PET-OMAD-S+D3(BJ) (machine-learned potential) run on Bi8Te9 [R-3m, no. 166], under biaxial strain of -1% in the (0001) plane finished: volume = 31.4 Å³/atom; vs lab value: unstrained Bi8Te9 (R-3m): volume 34.02 Å³/atom (diffraction)
PET-MAD-S 1.6+D3(BJ) (machine-learned potential) run on InGaAl4As6 [C222], -1.2% biaxial strain in the (001) plane finished: volume = 23.1 Å³/atom
DFT-PBEsol run on TiZrS4 [I-4m2, no. 119], under biaxial strain of +2% in the (110) plane finished: lattice constant a = 4.942 Å, lattice constant c = 10.61 Å, density = 3.429 g/cm³, mean distance to the nearest neighbour = 2.430 Å, shortest distance from Zr to its first shell of neighbours = 2.486 Å, longest distance from Zr to its first shell of neighbours = 2.529 Å
EAM (force field) run on Ni3Co3Fe2 [Pmmm, no. 47] finished: lowest optical phonon at the zone centre (negative if imaginary) = 145.5 cm⁻¹
PET-MAD-S 1.6 (machine-learned potential) run on KMgSb [P4/nmm], -4.5% biaxial strain in the (001) plane finished: energy relative to the unstrained cell = 22.68 meV/atom, mean in-plane stress, positive in tension = -2.747 GPa
PET-OMat-S (machine-learned potential) run on Sn3Si3N8 [Pm] finished: energy of formation = -0.33 eV/atom
DFT (LDA) run on MoTiHf2Si4 [Pmmm, no. 47], at 12 GPa finished: density of states within about 0.2 eV of the Fermi level = 0.606 states/eV per atom
SCAN run on Sn3SrO4 [Cm, no. 8] finished: calculated band gap = 0.97 eV